Calculated properties

PBE predicts that AlBAs$_2$(11$\bar{2}$0) [R3m, no. 160] (5.5 Å thick film) has a conduction band minimum below the vacuum level of 3.8 eV.
LDA predicts that a (11$\bar{2}$0)-oriented surface of Ti$_2$TaW$_3$ intermetallic [P3m1, no. 156] (9.0 Å thick film) (remark: doubtful: it includes the strain energy of another functional's geometry) has a surface energy γ of 3.0 J m⁻².
PET-OMat-S (machine-learned potential) predicts that a neutral vacant silicon site (site 3 of 5) in PbGeSi$_{14}$ [P$\bar{4}$2m, no. 111] (32-atom cell, chemical potentials of the pure elements) has a ΔE$_f$ of 2.7 eV.
PBE predicts that B27 iron monoboride(001) (4.0 Å thick film) has a density of electronic states g(E) within roughly 0.2 eV on either side of the Fermi level of 0.379 states/eV per atom, a DOS spin polarization near E$_F$ of -43.48 % and a largest local spin magnetic moment μ$_{spin}$ of 2.356 μ_B.
GFN1-xTB (tight binding) gives phosphorus at the germanium position (site 3 of 5) in ordered Ge$_{0.625}$Si$_{0.375}$ [Cm, no. 8] (1/20 substitution) a calculated energy gap between occupied and unoccupied states of 0.000 eV.
PBEsol gives boron at the carbon position in ScNbCS [R3m, no. 160] (14.3% B doping) a lattice parameter along the a axis of 3.315 Å, a lattice parameter c of 17.65 Å, a ⟨d$_{NN}$⟩ (dopant site, 6-fold coordination) of 2.285 Å and a change in cell volume per atom of 0.690 %.
LDA predicts that a (010)-oriented surface of scandium aluminum indium nitride Sc$_4$AlInN$_6$ [C2/m, no. 12] (4.7 Å thick film) (remark: doubtful: it includes the strain energy of another functional's geometry) has a surface energy γ of 3.3 J m⁻².
PBEsol predicts that a neutral vacant silicon site in CaF2-type nickel disilicide (supercell of 24 atoms) has a density of electronic states g(E) within roughly 0.4 eV on either side of the Fermi level of 0.275 states/eV per atom.
PBEsol gives CoCu$_2$ intermetallic [Fm$\bar{3}$m, no. 225] a heat of formation of 0.7 eV atom⁻¹.
PBE predicts that C40 HfSn$_2$(0001) (7.6 Å thick film) (remark: doubtful: it includes the strain energy of another functional's geometry) has a surface energy γ of 1.1 J m⁻².
PBE+D4 predicts that a (10$\bar{1}$0)-oriented surface of indium gallium sulfide InGaS$_3$ [R32, no. 155] (3.7 Å thick film) (remark: doubtful: it includes the strain energy of another functional's geometry) has a surface energy γ of 0.3 J m⁻².
RPBE predicts that a neutral hydrogen interstitial in CaFCl [P6$_3$/mmc, no. 194] (supercell of 24 atoms) has a net spin magnetisation per cell of 1 μ_B and a largest local spin magnetic moment μ$_{spin}$ of 0.338 μ_B.
PBE+D3(BJ) predicts that a neutral Se vacancy (next to 3 Mo) in TaMoSe4 [P-6m2] (under -0.75% of biaxial strain in the (0001) plane, 24-atom cell, from the pure elements) has a ΔE$_f$ of 3.3 eV.
PBE gives the (001) surface of PtPdSe2S2 [P21/c] (11.2 Å film) a conduction band minimum below the vacuum level of 4.8 eV.
SevenNet-0 (machine-learned potential) predicts that a neutral vacant carbon site (site 6 of 8) in TiSiC$_2$ [P3m1, no. 156] (48-atom cell, chemical potentials of the pure elements) has a ΔE$_f$ of 1.0 eV.
r2SCAN gives a neutral vacant selenium site (site 2 of 2) in Mo$_2$S$_2$SeTe [P3m1, no. 156] (36-atom cell, chemical potentials of the pure elements) (remark: doubtful: it includes the strain energy of another functional's geometry) a ΔE$_f$ of 2.9 eV.
WC gives pseudobrookite-type magnesium dititanate(001) (15.0 Å thick film) (remark: doubtful: it includes the strain energy of another functional's geometry) a surface energy γ of 1.4 J m⁻².
vdW-DF-cx predicts that GeSSe [P2$_1$/m, no. 11] (remark: doubtful) has a density of electronic states g(E) within roughly 0.2 eV on either side of the Fermi level of 0.105 states/eV per atom.
PBE gives NiAs-type PtPb a volume per atom of 23 Å3/atom. Measurements on it find a volume of 21.49 Å³/atom (diffraction).
HSEsol gives antimony at the sulfur position (site 1 of 2) in a sheet of ordered GeS$_{0.5}$Se$_{0.5}$ (12.5% Sb doping) a calculated max. energy gap near E$_F$ of 0.997 eV, a calculated energy gap between occupied and unoccupied states of 0.000 eV and a largest local spin magnetic moment μ$_{spin}$ of 0.138 μ_B.
PBE gives rock-salt lanthanum arsenide(001) (15.5 Å thick film) (remark: doubtful) a density of electronic states g(E) within roughly 0.2 eV on either side of the Fermi level of 0.064 states/eV per atom.
PET-OMat-S (machine-learned potential) predicts that ordered TiSi$_{0.5}$Ge$_{0.5}$(010) [P$\bar{6}$m2, no. 187] (7.0 Å thick film) has a surface energy γ of 1.4 J m⁻².
vdW-DF2 gives the (110) surface of V2N [I41/amd] (4.2 Å film) a workfunction of 3.5 eV.
PET-OMat-S (machine-learned potential) predicts that dicobalt arsenide (Co$_2$As) [Pnma, no. 62] has a bulk modulus B$_0$ of 142 GPa.